Compound; Symmetry; experiment; Theory; Remark; Result
cinnabar HgTe; P3₁21; HgTe (F-43m): volume 33.50 Å³/atom (diffraction); PET-OMAD-S (machine-learned potential); -; average volume per atom 30 A^3/atom
Sb₄As₃I₃; Cm; -; DFT-LDA; doubtful: it includes the strain energy of another functional's geometry; formation energy per atom -0.3 eV/atom
NiTiSi₂; P4/mmm; -; GGA-PBE; -; "electronic density of states near the Fermi level (within about 0.2 eV) 0.472 states/eV per atom; mean Fermi speed 4.344 10⁵ m/s"
trigonal Te; P3221; band gap 0.33 eV; GGA-PBE; -; calculated band gap Eg 0.2 eV